Calculated properties

Crystal; Symmetry; Case; experiment; Method; Remark; Result
Ba2SrCu6Ga3; C2/m; -; -; HSE06; -; atomic volume 22.6 Å³/atom
Mg4ScAg; P4/mmm; -; -; TM; -; electronic DOS in a window of about ±0.2 eV centered on the Fermi energy 0.675 states/eV per atom
Zn2AlBiO6; R3; -; -; MS-PBEl; -; ΔEf -1.48 eV per atom
Rh2CuAl2; P3m1; -; -; r2SCAN; -; "phonon-limited in-plane resistivity ρab at 300 K 19.42 uOhm cm; ρc (phonon-limited, 300 K) 38.11 uOhm cm; e-ph coupling constant 0.374; electronic mean free path at T = 300 K 7.132 nm"
NdOs2Al2B; P4/mmm; -; -; r2SCAN; -; total magnetic moment per atom 0.57 μB per atom
Hf2VS3Te3; P3m1; in the unit cell of Hf2NbS3Te3; -; r²SCAN+rVV10; -; "electronic DOS in a window of about ±0.2 eV centered on the Fermi energy 0.408 states/eV per atom; DOS spin polarization near EF 54.86 %; largest single-site spin moment (m_max) 1.596 Bohr magnetons"
delafossite LaCuO2; R-3m; +3% uniaxial deformation along [11-20], cell otherwise fixed; unstrained LaCuO2 (3-layer polytype, R-3m): highest zone-centre phonon = 652 cm⁻¹ (powder, Raman); MACE-MPA-0 (machine-learned potential); without LO-TO splitting; maximum zone-center phonon frequency (no LO-TO splitting) 608 cm-1
GaAlB2P4; Pm; -; -; GAM; -; ΔEf 0.07 eV per atom
Mg4Au4Al3Ga; P-43m; -; -; HSE06; -; atomic volume 20.0 Å³/atom
B3N2As; P3m1; pressure: 2 GPa; -; PBEsol; -; ρ(300 K) 16.3 uOhm cm
MgBi2; I4_122; -; -; LDA; without LO-TO splitting; maximum zone-center phonon frequency (no LO-TO splitting) 239 cm-1
In6GaSbAs6; R3m; -; -; r2SCAN; -; ΔEf -0.37 eV per atom
BeCdHgSe3; Cm; -; -; PBEsol; -; atomic volume 23.9 Å³/atom
TiRhAl2; P-6m2; -; -; LDA; -; θD from the mean sound velocity 490.8 K
Zr3NbPd2; P4/mmm; -; -; HSE06; -; ΔEf -0.45 eV per atom
Sc6WO12; R-3; [1-100]–[0001] shear strain: +1.8%; -; LAK; -; calculated min. direct gap 4.036 eV